First-principles data

Mn₃Fe₄ [C2/m, no. 12]
functional: DFT (PBEsol)
a-axis lattice constant: 16.12 Å
lattice parameter b: 3.914 Å
c lattice constant: 2.386 Å
theoretical density: 8.617 g/cm³
mean nearest-neighbour (NN) spacing: 2.386 Å
cell angle beta (conventional cell): 96.25 °

TiNiSi₂ [P4/nmm, no. 129], (100) surface plane, 10.7 Å film
functional: vdW-DF3-opt1
remark: doubtful: it includes the strain energy of another functional's geometry
E_surf: 2.30 J m-2

GaAl₂P₃ [C222₁, no. 20], (110) surface plane, 15.5 Å film
functional: r2SCAN+SOC
remark: doubtful: it includes the strain energy of another functional's geometry
E_surf: 1.70 J m-2

Ga₃Al₄As₇ [Cm, no. 8], neutral Al monovacancy (site 1 of 4), 28-atom cell
functional: hybrid DFT (HSE06)
remark: doubtful: a hybrid seldom loses a moment, so this one has probably kept a false state from its start
calculated max. energy gap near E_F: 1.297 eV
calculated electronic gap between occupied and empty levels: 0.000 eV
net spin magnetization integrated over the cell: 0.000 Bohr magnetons
maximum spin magnetic moment on a single atom: 0.001 Bohr magnetons

Sc₂SiSe [R3̄m, no. 166], (112̄0) surface plane, 3.8 Å film
functional: HSE12s
calculated band-gap energy: 0.92 eV

platinum(IV) selenide [R3̄m, no. 166], two-dimensional (2D) nanosheet, 1 layer
functional: HSE06+D3
calculated band-gap energy: 1.98 eV
measured: PtSe2 (1T monolayer, P-3m1): band gap = 1.9 eV (monolayer, film, 8.5 K, scanning tunneling spectroscopy)

K₂PdS₂ [Pbam, no. 55], (100) surface plane, 6.8 Å film
functional: DFT (r2SCAN)
VBM depth below vacuum: 2.74 eV

ZnSnSbBi [R3m, no. 160], (112̄0) surface plane, 6.8 Å film
functional: DFT-LDA
D(E) averaged from about 0.2 eV below to about 0.2 eV above E_F: 0.588 states/eV per atom

CuBiSeTe, neutral Se-on-Cu antisite in a sheet, 32-atom cell, from the pure elements
functional: DFT (r2SCAN)
E_form: 1.70 eV

RuPt₃ [P4/mmm, no. 123]
functional: DFT-LDA
Fermi-surface average of v_F: 3.929 10⁵ m/s

Mo₃S₂Se₄ [Cm, no. 8], two-dimensional (2D) nanosheet, 1 layer
functional: HSE06+D3(BJ)
remark: doubtful: it includes the strain energy of another functional's geometry
formation energy per atom: -0.70 eV atom⁻¹

Cr₂InCl₆ [P3̄1m, no. 162], (112̄0) surface plane, 6.2 Å film
functional: hybrid DFT (HSE06)
calculated band-gap energy: 0.86 eV

HfNbSn2S8 [P3m1], Te substituting for S (site 7 of 8), 1 in 24
functional: optB88-vdW
remark: doubtful: the cells may differ in a second way, such as a distortion that only some of them made, so their differences needn't come from the stated change
D(E) averaged from about 0.4 eV below to about 0.4 eV above E_F: 0.232 states/eV per atom

monocalcium silicate-walstromite, Ta substituting for Ca (site 2 of 3), 1 in 6
functional: hybrid DFT (HSE06)
calculated max. energy gap near E_F: 4.404 eV
calculated electronic gap between occupied and empty levels: 1.482 eV
net spin magnetization integrated over the cell: 3 Bohr magnetons
maximum spin magnetic moment on a single atom: 1.847 Bohr magnetons

CsK₂InBr₄ [I4/mmm, no. 139]
functional: DFT-LDA
cell volume per atom: 35.0 A^3/atom

ordered In₀.₅Al₀.₅As₀.₇₅Sb₀.₂₅ [Amm2, no. 38]
functional: PET-MAD-S 1.6+D3(BJ) (machine-learned potential)
modulus of rigidity (Hill average): 28.32 GPa
modulus of elasticity (Hill average): 73.40 GPa
Voigt-Reuss-Hill Poisson ratio ν_VRH: 0.296
empirically estimated Vickers hardness: 4.276 GPa

Nb₁₀Mo [C2/m, no. 12], (001) surface plane, 6.2 Å film
functional: hybrid DFT (HSE06)
vacuum work function: 3.59 eV

BiRhBr₆ [C2, no. 5], two-dimensional (2D) nanosheet, 3 layers
functional: HSE06+D3
VBM depth below vacuum: 7.10 eV

ScFeSi [I4/mmm, no. 139], (100) surface plane, 5.8 Å film
functional: HISS
D(E) averaged from about 0.2 eV below to about 0.2 eV above E_F: 0.268 states/eV per atom
spin polarization near the Fermi level: 12.13 %
maximum spin magnetic moment on a single atom: 2.570 Bohr magnetons

Gd3YSc4O12 [Pm]
functional: DFT (r2SCAN)
K_0: 178 GPa

Fe₄CoSi [P4/mmm, no. 123], (101) surface plane, 10.6 Å film
functional: DFT (PBEsol)
vacuum work function: 4.21 eV

V₁₀Si₆C [P3̄1m, no. 162], neutral C-on-Si antisite defect, 34-atom cell
functional: hybrid DFT (HSE06)
D(E) averaged from about 0.4 eV below to about 0.4 eV above E_F: 0.466 states/eV per atom

VW3Ir4 [Imm2]
functional: BEEF-vdW
formation energy per atom: -0.23 eV atom⁻¹

NiCuZnAl [P4mm, no. 99], (110) surface plane, 6.1 Å film
functional: r2SCAN+rVV10
E_surf: 1.76 J m-2

Fe5Co3 [I4/mmm], (100) surface, 7.9 Å film
functional: HISS
calculated band-gap energy: 0.00 eV

Ti2As [Pnma]
functional: hybrid DFT (HSE06)
D(E) averaged from about 0.4 eV below to about 0.4 eV above E_F: 0.559 states/eV per atom

CsNaPtAs₂ [Cmcm, no. 63]
functional: PET-OMat-S+D3(BJ) (machine-learned potential)
remark: doubtful: it relaxed to a cell whose proportions differ from the given one's by over 8%; without LO-TO splitting
highest-frequency Γ mode without LO–TO splitting: 271 1/cm

Mg2LaPt2 [P4/mmm], neutral La-on-Mg antisite, 30-atom cell, from the pure elements
functional: DFT (PBEsol)
E_form: 0.91 eV

ordered Al₀.₂₅In₀.₇₅Se [Cm, no. 8]
functional: r2SCAN+D3(BJ)
electron band mass: 0.15 m₀

LiCaBi [Pnma, no. 62], (100) surface plane, 11.5 Å film
functional: HSEsol
remark: doubtful: the cell's symmetry or starting geometry may have kept it from a lower structure
VBM depth below vacuum: 3.71 eV

SrPdSb [I41md]
functional: DFT (r2SCAN)
a-axis lattice constant: 4.539 Å
c lattice constant: 15.81 Å
theoretical density: 6.437 g/cm³
mean nearest-neighbour (NN) spacing: 2.907 Å
minimum nearest-neighbour distance: 2.627 Å

neodymium(III) nitride [Fm3̄m, no. 225]
functional: DFT (r2SCAN)
net magnetic moment μ: 1.50 μ_B/atom
measured: saturation moment per atom = 1.55 μB (NaCl type, 0 K)